First-principles data

wurtzite polymorph of Zn0.67Mg0.33O missing 4.17% of its lattice oxygen with the resulting vacancies uncompensated, relaxed lattice parameters and positions (zero stress), one Zn32Mg16O46 SQS, no configurational averaging | DFT (LDA) (remark: not checked against measurements) | cell length a: 3.186 Å | c: 5.063 Å
Be-doped rock-salt MgO (2 Be replacing Mg in 16 formula units), one quasi-random cell, (001) film clamped to the lattice of TiN, space group P1, pseudocubic axes a ≤ b | r2SCAN+rVV10 (remark: not checked against measurements) | a-axis length: 4.219 Å | lattice parameter b: 4.235 Å | lattice constant c: 4.129 Å | volume per f.u.: 18.44 Å3 | maximum deviation from 90° of the angles between lattice vectors: 0.6 deg
wurtzite GaN with La on 16.7% of the cation sites, (0001) film at -2% biaxial strain, one quasi-random Ga40La8N48 cell | r2SCAN+rVV10 (remark: not checked against measurements) | cell length a: 3.247 Å | c: 5.409 Å
wurtzite GaN with 8.33% Zn and 8.33% Hf on the cation sublattice, (0001) growth plane, 0% biaxial strain, disorder represented by a single quasi-random Ga40Zn4Hf4N48 supercell | r2SCAN+rVV10 (remark: not checked against measurements) | cell length a: 3.220 Å | c: 5.191 Å
wurtzite AlN with 8.33% Ca and 8.33% Ti on the cation sublattice, (0001) growth plane, +3% biaxial strain, disorder represented by a single quasi-random Al40Ca4Ti4N48 supercell | DFT (LDA) (remark: not checked against measurements) | cell length a: 3.257 Å | c: 4.830 Å
Al-doped, O-deficient Pca2_1 HfO2 with Al on 6.25% of cation sites and O vacancies on 1.56% (charge-compensating) plus 1.56% (uncompensated) of the O sites, relaxed lattice parameters and positions (zero stress), one Hf30Al2O62 SQS, no configurational averaging | DFT (LDA) (remark: not checked against measurements) | cell length a: 5.160 Å | lattice constant b: 4.952 Å | c: 4.974 Å
wurtzite AlN with 8.33% Be and 8.33% Ti on the cation sublattice, relaxed lattice parameters and positions (zero stress), one Al40Be4Ti4N48 SQS, no configurational averaging | hybrid DFT (HSE06) (remark: not checked against measurements) | cell length a: 3.108 Å | c: 4.923 Å
lutetium-doped wurtzite AlN (33.3% of cation sites), (0001) growth plane, -3% biaxial strain, disorder represented by a single quasi-random Al32Lu16N48 supercell | DFT (LDA) (remark: not checked against measurements) | cell length a: 3.192 Å | c: 5.225 Å
alpha-Ta2C | DFT (PBEsol) | cell length a: 3.095 Å | lattice constant c: 4.921 Å; vs measured: a = 3.103, c = 4.938 Å (β, hexagonal)
wurtzite AlN with 2.08% Li and 4.17% Hf on the cation sublattice, relaxed lattice parameters and positions (zero stress), one Al45Hf2LiN48 SQS, no configurational averaging | hybrid DFT (HSE06) (remark: not checked against measurements) | cell length a: 3.131 Å | c: 4.977 Å
Fe-substituted polar orthorhombic Hf0.5Zr0.5O2 with Fe on 6.25% of cation sites and 1.56% of the O sites vacant to compensate it, relaxed lattice parameters and positions (zero stress), one Hf15Zr15Fe2O63 SQS, no configurational averaging | DFT (LDA) (remark: not checked against measurements) | cell length a: 5.185 Å | lattice constant b: 4.987 Å | c: 5.017 Å
polar orthorhombic (Pca21) HfO2 with Sr on 3.12% of the cation sites and compensating vacancies on 1.56% of the O sites, (001) film at +3% biaxial strain, one quasi-random Hf31SrO63 cell | DFT (PBEsol) (remark: not checked against measurements) | cell length a: 5.397 Å | lattice constant b: 5.174 Å | c: 4.987 Å
In-substituted wurtzite AlN (16.7% of all cation sites) with substitution limited to every second c-plane cation layer, unstrained Al40In8N48 supercell | DFT (r2SCAN) (remark: not checked against measurements) | cell length a: 3.176 Å | c: 5.120 Å
polar orthorhombic (Pca21) ZrO2 with Sr on 9.38% of the cation sites and compensating vacancies on 4.69% of the O sites, stress-free, one quasi-random Zr29Sr3O61 cell | DFT (r2SCAN) (remark: not checked against measurements) | cell length a: 5.302 Å | lattice constant b: 5.123 Å | c: 5.181 Å
polar orthorhombic HfO2 (space group 29) with a cation-site Ti fraction of 3.12%, relaxed lattice parameters and positions (zero stress), one Hf31TiO64 SQS, no configurational averaging | r2SCAN+rVV10 (remark: not checked against measurements) | cell length a: 5.226 Å | lattice constant b: 5.008 Å | c: 5.036 Å
cubic perovskite SrNbO3 (Pm-3m) | DFT (r2SCAN) | cell length a: 4.037 Å; vs measured: a = 4.02 Å (cubic perovskite)
Gd-substituted polar orthorhombic Hf0.5Zr0.5O2 with Gd on 6.25% of cation sites and 1.56% of the O sites vacant to compensate it, (001) growth plane, -2% biaxial strain, disorder represented by a single quasi-random Hf15Zr15Gd2O63 supercell | DFT (LDA) (remark: not checked against measurements) | cell length a: 5.109 Å | lattice constant b: 4.915 Å | c: 5.120 Å
Ba-site-substituted BaTiO3 in the perovskite structure (2 Ca per 8 f.u.), unstressed P4mm structure, one quasi-random configuration, a ≤ b ≤ c in pseudocubic notation | DFT (PBEsol) (remark: not checked against measurements) | a-axis length: 3.920 Å | lattice parameter b: 3.920 Å | lattice constant c: 4.043 Å | volume per f.u.: 62.12 Å3
cubic rocksalt (B1) GaN with 41.7% scandium substitution on the cation sublattice, relaxed lattice parameters and positions (zero stress), one Ga28Sc20N48 SQS, no configurational averaging | r2SCAN+rVV10 | cell length a: 4.340 Å
Sr-doped rock-salt MgO (4 Sr replacing Mg in 16 formula units), one quasirandom supercell, relaxed to zero stress, Cm, pseudocubic axes chosen so that a ≤ b ≤ c | DFT (LDA) (remark: not checked against measurements) | a-axis length: 4.419 Å | lattice parameter b: 4.419 Å | lattice constant c: 4.503 Å | volume per f.u.: 21.98 Å3 | maximum deviation from 90° of the angles between lattice vectors: 0.6 deg
zinc blende GaN with Gd on 8.33% of the cation sites, stress-free, one quasi-random Ga44Gd4N48 cell | r2SCAN+rVV10 (remark: not checked against measurements) | cell length a: 4.556 Å
wurtzite AlN with 16.7% Mg and 16.7% Hf on the cation sublattice, (0001) growth plane, -2% biaxial strain, disorder represented by a single quasi-random Al32Mg8Hf8N48 supercell | r2SCAN+rVV10 (remark: not checked against measurements) | cell length a: 3.171 Å | c: 5.130 Å
zinc blende GaN doped with 8.33% Yb on the cation sites, relaxed lattice parameters and positions (zero stress), one Ga44Yb4N48 SQS, no configurational averaging | DFT (PBEsol) (remark: not checked against measurements) | cell length a: 4.550 Å
planar-constrained hexagonal h-AlN with 8.33% of the cations replaced by Lu, wz (0001) in-plane lattice, ε_∥ = -3%, 1 SQS, Al44Lu4N48 | DFT (PBEsol) (remark: not checked against measurements) | cell length a: 3.070 Å | c: 4.669 Å
wurtzite AlN with B on 8.33% of the cation sites, (0001) film at -2% biaxial strain, one quasi-random Al44B4N48 cell | DFT (r2SCAN) (remark: not checked against measurements) | cell length a: 3.003 Å | c: 4.966 Å
polar orthorhombic (Pca21) Hf0.5Zr0.5O2 with Y on 6.25% of the cation sites and compensating vacancies on 1.56% of the O sites, (001) film at 0% biaxial strain, one quasi-random Hf15Zr15Y2O63 cell | DFT (r2SCAN) (remark: not checked against measurements) | cell length a: 5.278 Å | lattice constant b: 5.067 Å | c: 5.106 Å
Mg/Ta co-substituted anatase TiO2 with 2 Mg and 4 Ta on the Ti sublattice per 12 f.u., lowest-energy arrangement identified, zero stress, space group P-1, ideal anatase cell setting with a ≤ b | DFT (LDA) (remark: not checked against measurements) | a-axis length: 3.791 Å | lattice parameter b: 3.792 Å | lattice constant c: 9.749 Å | volume per f.u.: 35.03 Å3 | maximum deviation from 90° of the angles between lattice vectors: 0.1 deg
wurtzite GaN with 4.17% Sr and 4.17% Zr on the cation sublattice, relaxed lattice parameters and positions (zero stress), one Ga44Sr2Zr2N48 SQS, no configurational averaging | r2SCAN+rVV10 (remark: not checked against measurements) | cell length a: 3.229 Å | c: 5.217 Å
Zn-substituted polar orthorhombic ZrO2 with Zn on 9.38% of cation sites and 4.69% of the O sites vacant to compensate it, relaxed lattice parameters and positions (zero stress), one Zr29Zn3O61 SQS, no configurational averaging | DFT (r2SCAN) (remark: not checked against measurements) | cell length a: 5.259 Å | lattice constant b: 5.061 Å | c: 5.122 Å
planar-constrained hexagonal h-GaN with 8.33% of the cations replaced by Sc, wz (0001) in-plane lattice, ε_∥ = -2%, 1 SQS, Ga44Sc4N48 | DFT (LDA) (remark: not checked against measurements) | cell length a: 3.116 Å | c: 5.456 Å
180° domain boundary on (10-10) in wurtzite Al0.667Yb0.333N, IDB*-type inversion domain wall (zigzag), one random occupation of a 216-site cell | r2SCAN+rVV10 | single-domain lattice parameter a: 3.327 Å | single-domain lattice parameter c: 5.101 Å
Al0.67Sc0.33N in the zinc blende structure with magnesium occupying 12.5% of the cation sites and compensating vacancies at 4.17% of the nitrogen sites, relaxed lattice parameters and positions (zero stress), one Al26Sc16Mg6N46 SQS, no configurational averaging | DFT (PBEsol) (remark: not checked against measurements) | cell length a: 4.596 Å